DFT results

| Formula | Symmetry | System | Functional | Result | observed |
|---|---|---|---|---|---|
| Hf3SnO8 | Amm2 | +1.2% biaxial strain in the (001) plane | LDA | lattice constant a 3.558 Å; lattice constant b 7.188 Å; lattice constant c 10.24 Å; density 9.919 g/cm³; mean distance to the nearest neighbour 2.044 Å; shortest distance from Sn to its first shell of neighbours 2.041 Å | - |
| HfO8Sn3 | R-3, rhombohedral | - | MACE-MPA-0 (machine-learned potential) | energy of formation -2.2 eV per atom | - |
| GeMgO3 | C2/m, monoclinic | (001) plane strained biaxially by +1% | MACE-MPA-0 (machine-learned potential) | volume 12 Å³ per atom | unstrained GeMgO3 (C2/c): volume 10.88 Å³/atom (293 K, diffraction) |
| Zn2CdO3 | Cmc21 | +1% biaxial strain in the (001) plane | PET-OMat-S+D3(BJ) (machine-learned potential) | volume 14 Å³ per atom | - |
| Al3AsP2 | P3m1, trigonal | -3.6% uniaxial deformation along [0001] | GGA-PBE | lattice constant a 3.976 Å; lattice constant c 9.319 Å; density 2.835 g/cm³; mean distance to the nearest neighbour 2.368 Å; shortest distance from P to its first shell of neighbours 2.345 Å; longest distance from P to its first shell of neighbours 2.399 Å | - |
| Gd4Rh4Si3 | C2/c | - | PBE+U | energy of formation -1.0 eV per atom | - |
| TiMoCr2 | Fm-3m | - | GGA-PBE | lowest optical phonon at the zone centre (negative if imaginary) 233.4 cm⁻¹ | - |
| Ge2MgTe5Ti | P3m1, trigonal | - | rev-vdW-DF2 | energy of formation -0.4 eV per atom | - |